Simulation summary

- ThPdSn [F-43m]: r2SCAN V/N 26.0 Å^3/atom
- rhombohedral SnSb2Se [R3m, No. 160]: HSE06+D3 V/N 27.7 Å^3/atom
- KO2 [Cmce]: HSE06+D3 V/N 17.9 Å^3/atom; vs expt.: KO2 (I4/mmm): volume 18.16 Å³/atom (diffraction)
- orthorhombic FeOF (iron oxyfluoride) [Pmn2_1, No. 31]: r2SCAN+U V/N 11.1 Å^3/atom
- monoclinic BiSc3Se6 [C2/m, No. 12]: HSE06 V/N 26.6 Å^3/atom
- orthorhombic K3Ni2O4 [Cmcm, No. 63]: r2SCAN+U V/N 15.9 Å^3/atom; vs expt.: volume 16.02 Å³/atom (diffraction)
- Na3Bi4O4Cl7 [I4/mmm]: r2SCAN+rVV10 V/N 20.0 Å^3/atom
- BiSbS3 [C2/m]: r2SCAN+D4 V/N 26.2 Å^3/atom